r²SCAN predicts that hematophanite (Pb4Fe3O8Cl) has a lattice constant a of 3.917 Å, a lattice constant c of 15.47 Å, a density of 8.113 g/cm³, a mean distance to the nearest neighbour of 2.182 Å, a shortest distance from Pb to its first shell of neighbours of 2.408 Å and a longest distance from Pb to its first shell of neighbours of 2.784 Å. When Pb4Fe3O8Cl (P4/mmm) is measured, a = 3.915, c = 15.309 Å (295 K, neutron powder diffraction) and the density is 7.7 g/cm³ (hematophanite).
HSE06+D3 predicts that SiTe (C2) has a lattice constant a of 8.740 Å, a lattice constant b of 4.069 Å, a lattice constant c of 7.420 Å, a density of 4.156 g/cm³, a mean distance to the nearest neighbour of 2.450 Å and a β of the conventional cell of 109.5 °.
r²SCAN predicts that Hg3Be2S5 (R3m) has a lattice constant a of 3.834 Å, a lattice constant c of 49.53 Å, a density of 6.162 g/cm³, a mean distance to the nearest neighbour of 2.281 Å, a shortest distance from Be to its first shell of neighbours of 2.037 Å and a longest distance from Be to its first shell of neighbours of 2.305 Å.
r²SCAN gives AgAl5 (P4/mmm) a lattice constant a of 2.850 Å, a lattice constant c of 11.91 Å, a density of 4.167 g/cm³ and a mean distance to the nearest neighbour of 2.823 Å.
HSE06+D3 gives C4Br4S3 (P-1) (P = 3 GPa) a lattice constant a of 7.376 Å, a lattice constant b of 7.871 Å, a lattice constant c of 8.631 Å, a density of 3.495 g/cm³, a mean distance to the nearest neighbour of 1.701 Å and a shortest distance from S to its first shell of neighbours of 1.703 Å.
PBEsol gives Fe2Sb3 (R-3c) (under biaxial strain of +1.5% in the (0001) plane) a lattice constant a of 6.456 Å, a lattice constant c of 15.77 Å, a density of 8.347 g/cm³, a mean distance to the nearest neighbour of 2.512 Å, a shortest distance from Fe to its first shell of neighbours of 2.512 Å and a strain normal to the (0001) plane of -1.694 %.
r²SCAN+rVV10 gives TiZrVTe6 (Cm) a lattice constant a of 14.87 Å, a lattice constant b of 3.813 Å, a lattice constant c of 9.441 Å, a density of 6.266 g/cm³, a mean distance to the nearest neighbour of 2.778 Å and a β of the conventional cell of 108.9 °.
r²SCAN predicts that TiNi4Au (F-43m) (P = 2.5 GPa) has a lattice constant a of 6.621 Å, a density of 10.98 g/cm³, a mean distance to the nearest neighbour of 2.475 Å, a shortest distance from Ti to its first shell of neighbours of 2.745 Å, a longest distance from Ti to its first shell of neighbours of 2.867 Å and a change in volume of -1.151 %.
PBEsol gives UPt2Sn (P63/mmc) (under biaxial strain of +0.8% in the (0001) plane) a lattice constant a of 4.162 Å, a lattice constant c of 11.29 Å, a density of 14.65 g/cm³, a mean distance to the nearest neighbour of 2.778 Å, a shortest distance from Pt to its first shell of neighbours of 2.768 Å and a longest distance from Pt to its first shell of neighbours of 2.800 Å.
HSE06 predicts that Cs2AuH5 (I4mm) (under biaxial strain of -3% in the (001) plane) has a lattice constant a of 6.126 Å, a lattice constant c of 9.726 Å, a density of 4.256 g/cm³, a mean distance to the nearest neighbour of 2.037 Å, a shortest distance from Cs to its first shell of neighbours of 3.088 Å and a longest distance from Cs to its first shell of neighbours of 3.340 Å.
r²SCAN gives CaSc2O4 (Pnma) (P = 10 GPa) a lattice constant a of 9.215 Å, a lattice constant b of 3.103 Å, a lattice constant c of 10.94 Å, a density of 4.119 g/cm³, a mean distance to the nearest neighbour of 2.111 Å and a shortest distance from O to its first shell of neighbours of 2.033 Å. In the lab, CaSc2O4 (Pnma) shows a = 9.453, b = 3.141, c = 11.123 Å (diffraction, on the paper's own axes). In the lab, CaSc2O4 (Pnma) at ambient pressure shows a density of 3.89 g/cm³.
HSE06 gives KYbBr3 (Pm-3m) (under biaxial strain of -0.75% in the (111) plane) a lattice constant a of 5.629 Å, a density of 4.207 g/cm³, a mean distance to the nearest neighbour of 3.043 Å, a shortest distance from Yb to its first shell of neighbours of 2.815 Å, a longest distance from Yb to its first shell of neighbours of 2.815 Å and a strain normal to the (111) plane of 0.847 %.
HSE06 gives BiF3 (P63/mmc) (P = 2.5 GPa) a lattice constant a of 4.059 Å, a lattice constant c of 7.126 Å, a density of 8.689 g/cm³, a mean distance to the nearest neighbour of 2.338 Å, a shortest distance from Bi to its first shell of neighbours of 2.336 Å and a longest distance from Bi to its first shell of neighbours of 2.645 Å. In experiments on BiF3 (cubic D03 type, Fm-3m) at ambient pressure, the density is 8.73 g/cm³.
r²SCAN predicts that Pb4Zr3TiO12 (P4/mmm) (at 2 GPa) has a lattice constant a of 4.105 Å, a density of 8.106 g/cm³, a mean distance to the nearest neighbour of 2.188 Å and a mean distance from the Pb site to its 12 nearest neighbours of 2.897 Å.
r²SCAN+D3(BJ) predicts that N (Pa-3) (remark: doubtful: two programs disagree under rev-vdW-DF2) has a lattice constant a of 5.406 Å. Experiment gives N (Pa-3) a = 5.661 Å (α, below -237.6 °C).
PBEsol gives Fe3Pt2Pd (P4/mmm) (parallel spin alignment) a lattice constant a of 2.681 Å, a lattice constant c of 11.14 Å, a density of 13.77 g/cm³ and a mean distance to the nearest neighbour of 2.652 Å.
r²SCAN predicts that L12 Mn3Ge (Pm-3m) (+1.6% biaxial strain in the (111) plane) has a lattice constant a of 3.817 Å, a density of 7.093 g/cm³, a mean distance to the nearest neighbour of 2.679 Å, a shortest distance from Ge to its first shell of neighbours of 2.679 Å, a longest distance from Ge to its first shell of neighbours of 2.719 Å and a strain normal to the (111) plane of -0.666 %. In experiments on unstrained Mn3Ge (Pm-3m), a = 3.802 Å (powder, X-ray Rietveld refinement).
r²SCAN+D3(BJ) gives FeBr4 (I-42m) a lattice constant a of 5.347 Å, a lattice constant c of 10.55 Å, a density of 4.133 g/cm³ and a mean distance to the nearest neighbour of 2.292 Å.
r²SCAN predicts that Nb3WMo3 (Fmm2) (-0.75% [010] uniaxial strain) has a lattice constant a of 3.209 Å, a lattice constant b of 4.506 Å, a lattice constant c of 32.08 Å, a density of 10.75 g/cm³, a mean distance to the nearest neighbour of 2.743 Å and a shortest distance from Nb to its first shell of neighbours of 2.766 Å.
PBEsol predicts that V2AgO6 (P-1) (at 6 GPa) has a lattice constant a of 3.560 Å, a lattice constant b of 4.919 Å, a lattice constant c of 6.467 Å, a density of 5.211 g/cm³, a mean distance to the nearest neighbour of 1.762 Å and a shortest distance from O to its first shell of neighbours of 1.671 Å.
r²SCAN+D3(BJ) predicts that C10H6N2O2 (P-1) has a lattice constant a of 7.343 Å, a lattice constant b of 8.206 Å, a lattice constant c of 8.250 Å, a density of 1.470 g/cm³ and a mean distance to the nearest neighbour of 1.168 Å.
r²SCAN gives Cs3AgH4 (Imm2) a lattice constant a of 6.488 Å, a lattice constant b of 9.127 Å, a lattice constant c of 6.869 Å, a density of 4.169 g/cm³ and a mean distance to the nearest neighbour of 2.239 Å.
PBEsol predicts that PuOs2Ge2 (I4/mmm) has a lattice constant a of 4.146 Å, a lattice constant c of 10.12 Å, a density of 14.69 g/cm³ and a mean distance to the nearest neighbour of 2.590 Å.
r²SCAN gives Al3BN3P (Cm) a lattice constant a of 11.59 Å, a lattice constant b of 3.158 Å, a lattice constant c of 5.531 Å, a density of 3.038 g/cm³, a mean distance to the nearest neighbour of 1.800 Å and a β of the conventional cell of 117.1 °.
r²SCAN gives Zr4CoGa (P4/mcc) a lattice constant a of 6.543 Å, a lattice constant c of 5.451 Å, a density of 7.023 g/cm³ and a mean distance to the nearest neighbour of 2.709 Å.
r²SCAN predicts that Ca5Tl4Sn (P4/mmm) (remark: doubtful: the k-mesh, or the interpolation on it, may be too coarse) has a lattice constant a of 3.868 Å and a lattice constant c of 19.14 Å.
r²SCAN predicts that RhSn (Pnma) (under biaxial strain of -1.2% in the (100) plane) has a lattice constant a of 5.903 Å, a lattice constant b of 3.858 Å, a lattice constant c of 6.528 Å, a density of 9.902 g/cm³, a mean distance to the nearest neighbour of 2.651 Å and a shortest distance from Rh to its first shell of neighbours of 2.651 Å.
r²SCAN gives V2MoGe2 (P4/mbm) a lattice constant a of 6.588 Å, a lattice constant c of 3.307 Å, a density of 7.938 g/cm³, a mean distance to the nearest neighbour of 2.505 Å, a shortest distance from Mo to its first shell of neighbours of 2.562 Å and a longest distance from Mo to its first shell of neighbours of 2.562 Å.
r²SCAN predicts that MgZn2 (C2/c) (under biaxial strain of +0.5% in the (001) plane) has a lattice constant a of 8.517 Å, a lattice constant b of 4.767 Å, a lattice constant c of 5.758 Å, a density of 5.247 g/cm³, a mean distance to the nearest neighbour of 2.723 Å and a shortest distance from Zn to its first shell of neighbours of 2.689 Å. Measurements on unstrained MgZn2 (η', distorted Ni2In (B8_2) type, P21/m) find a density of 4.34 g/cm³ (density from lattice constants, precipitate in Al-Zn-Mg alloy, electron diffraction).
HSE06 gives Ag2GeS3 (Cmc21) (under biaxial strain of +0.8% in the (100) plane) a lattice constant a of 11.83 Å, a lattice constant b of 7.113 Å, a lattice constant c of 6.491 Å, a density of 4.675 g/cm³, a mean distance to the nearest neighbour of 2.314 Å and a shortest distance from Ge to its first shell of neighbours of 2.171 Å. In experiments on Ag2GeS3 (Cmc21), a = 11.788, b = 7.075, c = 6.343 Å (300 K, synchrotron powder XRD, on the paper's own axes). In experiments on unstrained Ag2GeS3 (orthorhombic, Cmc21), the density is 4.828 g/cm³ (calculated from lattice parameters, X-ray).
PBEsol gives Rh5Co (P4/mmm) (-2% [001] uniaxial strain) a lattice constant a of 2.678 Å, a lattice constant c of 10.84 Å, a density of 12.25 g/cm³, a mean distance to the nearest neighbour of 2.595 Å, a shortest distance from Co to its first shell of neighbours of 2.536 Å and a longest distance from Co to its first shell of neighbours of 2.678 Å.
HSE06+D3 gives C14H24Ge2 (C2/m) (P = 4 GPa) a lattice constant a of 13.03 Å, a lattice constant b of 9.992 Å, a lattice constant c of 5.284 Å, a density of 1.716 g/cm³, a mean distance to the nearest neighbour of 1.131 Å and a shortest distance from H to its first shell of neighbours of 1.077 Å.